| formula | symmetry | case | measured | method | remark | result |
|---|---|---|---|---|---|---|
| tetragonal TiIn | P4/mmm, tetragonal | on the lattice of TiAl | - | DFT (r2SCAN) | - | D(E) averaged from about 0.2 eV below to about 0.2 eV above EF 0.597 states/eV per atom; average Fermi velocity 4.522 10⁵ m/s; orientationally averaged unscreened plasma frequency 4.773 eV; ħω_p,ab 5.169 eV; bare c-axis plasma frequency ωp,c 3.861 eV; (ρλ)_avg over directions 10.88 10⁻¹⁶ Ω m² |
| WO3 | Pm-3m | +3.6% biaxial strain in the (111) plane | unstrained WO3 (P21/c): smallest direct gap = 3.5 eV (direct optical gap, photoelectrochemical) | DFT (r2SCAN) | - | calculated direct gap Eg,dir 1.702 eV |
| monoclinic zirconium ditelluride | C2/m, monoclinic | - | - | DFT (r2SCAN) | - | V/N 32 Å^3/atom |
| Ir3Ga2Al | P4/mmm | +1.5% biaxial strain in the (001) plane, other dimensions held | - | DFT (r2SCAN) | - | mean nearest-neighbor separation 2.634 Å; min. Ir–1NN distance 2.626 Å; longest Ir–neighbour distance in the first coordination sphere 2.643 Å |
| triclinic BaB2SiS6 | P1, triclinic | - | - | DFT (r2SCAN) | - | softest optical mode frequency at q = 0 (negative if unstable) 81.56 cm^-1 |
| Ga5N2P2As | Imm2 | - | - | DFT (PBEsol) | - | isotropic aggregate VS 3.403 km/s; elastic Debye temperature θD 442.2 K |
| tetragonal phosphonium bromide | P4/nmm, tetragonal | - | - | HSE06+D3 | without LO-TO splitting | ω_max(Γ) 2496 cm^-1 |
| cubic VPd3 | Pm-3m, cubic | +0.75% uniaxial strain along [111] | - | r2SCAN+SOC | not the ground state | calculated band gap 0.0 eV |
| CdGa2Se2Te2 | C2 | - | - | hybrid DFT (HSE06) | - | calculated band gap 1.9 eV |
| trigonal GaB2NSb2 | P3m1, trigonal | - | - | DFT (PBEsol) | - | formation energy per atom 0.2 eV per atom |
| monoclinic CuBi2CrO6 | C2/m, monoclinic | - | - | DFT (r2SCAN) | - | theoretical density 8.584 g/cm^3; mean nearest-neighbor separation 1.989 Å; cell parameter a 9.934 Å; b lattice parameter 5.307 Å; lattice parameter c 5.198 Å; β angle of the conventional unit cell 117.3 deg |
| tetragonal FeCd2Ag | P4/mmm, tetragonal | +2% biaxial strain in the (001) plane | - | MACE-MPA-0 (machine-learned potential) | - | V/N 18 Å^3/atom |
| tetragonal La2PtNiB2N2 | P-4m2, tetragonal | - | - | DFT (PBEsol) | - | formation energy per atom -1.1 eV per atom |
| Cd3Cu3S2Se4 | P-3m1 | - | - | DFT (PBEsol) | - | theoretical density 6.886 g/cm^3; mean nearest-neighbor separation 2.579 Å; cell parameter a 3.728 Å; lattice parameter c 18.19 Å; average distance from the Cu site to its 6 nearest neighbors 2.549 Å |
| SrNiCu2 | R-3m | - | - | DFT (r2SCAN) | - | intrinsic resistivity at 300 K 8 uOhm cm |
| tetragonal MgScTi | P4/nmm, tetragonal | - | - | DFT (r2SCAN) | - | formation energy per atom 0.0 eV per atom |
| cubic Ra2YSbO6 | Fm-3m, cubic | - | - | BEEF-vdW | - | formation energy per atom -2.7 eV per atom |
| BaGeAs | P-6m2 | - | - | PET-MAD-S 1.6 (machine-learned potential) | - | formation energy per atom -0.7 eV per atom |
| Cu3Au-type Pt3In | - | +0.8% biaxial strain in the (111) plane | - | r2SCAN-L | - | D(E) averaged from about 0.2 eV below to about 0.2 eV above EF 0.792 states/eV per atom; average Fermi velocity 3.877 10⁵ m/s; energy relative to the unstrained structure 1.734 meV/atom; average of the two in-plane principal stresses (tension taken as positive) 2.179 GPa |
| tetragonal ordered CoAlSi0.75Ge0.25 | I4mm, tetragonal | - | - | PBEsol+SOC | - | D(E) averaged from about 0.4 eV below to about 0.4 eV above EF 0.526 states/eV per atom |
| cubic Be2Zn | Fd-3m, cubic | - | - | DFT (PBEsol) | - | calculated band gap 0.0 eV |
| KSrTlCl6 | P312 | - | - | HSE06+BSE | - | binding energy of the first direct exciton 1.879 eV; excitation energy of the lowest-lying bright excitonic state 2.398 eV |
| Au | Fm-3m | +1.5% uniaxial strain along [111] | unstrained Au (Fm-3m): volume = 16.88 Å³/atom (293 K, diffraction) | r2SCAN+D4 | doubtful: the k-mesh, or the interpolation on it, may be too coarse | V/N 17 Å^3/atom |
| stannite-type CZTS | - | +0.75% uniaxial strain along [100] | - | PET-OMat-S (machine-learned potential) | - | energy relative to the unstrained structure 0.182 meV/atom; σ_uniaxial (tensile > 0) 0.376 GPa |
| orthorhombic Sr2PtP | Amm2, orthorhombic | - | - | DFT (r2SCAN) | - | D(E) averaged from about 0.2 eV below to about 0.2 eV above EF 0.577 states/eV per atom; average Fermi velocity 2.977 10⁵ m/s; orientationally averaged unscreened plasma frequency 2.587 eV; (ρλ)_avg over directions 26.16 10⁻¹⁶ Ω m² |
| half-Heusler TaPtGa | - | -2% uniaxial strain along [110] | - | PBEsol on HSE06 bands+SOC | - | p-type carrier mobility at 300 K (orientational average) 372.0 cm² V⁻¹ s⁻¹; hole mobility along the stress direction at 300 K 432.7 cm² V⁻¹ s⁻¹; average μh normal to the stress axis at 300 K 341.7 cm² V⁻¹ s⁻¹ |
| triclinic AsSe2S3F | P1, triclinic | - | - | HSE06+D3(BJ) | doubtful: it relaxed to a cell whose proportions differ from the given one's by over 8% | V/N 24 Å^3/atom |
| TaW5 | Cmmm | - | - | DFT (r2SCAN) | - | intrinsic resistivity at 300 K 5 uOhm cm |
| Ga4AlP4As | I-4m2 | - | - | r2SCAN+rVV10 | doubtful | CBM effective mass 0.35 m0 |
| SrTi2N3 | Immm | - | - | hybrid DFT (HSE06) | - | elastic Debye temperature θD 668.8 K |
| tetragonal SrCo2Ga2 | I4/mmm, tetragonal | - | - | r2SCAN-L | - | D(E) averaged from about 0.2 eV below to about 0.2 eV above EF 0.378 states/eV per atom |
| rhombohedral bismuth sulfide | R-3c, rhombohedral | - | - | DFT (PBEsol) | without LO-TO splitting | ω_max(Γ) 284 cm^-1 |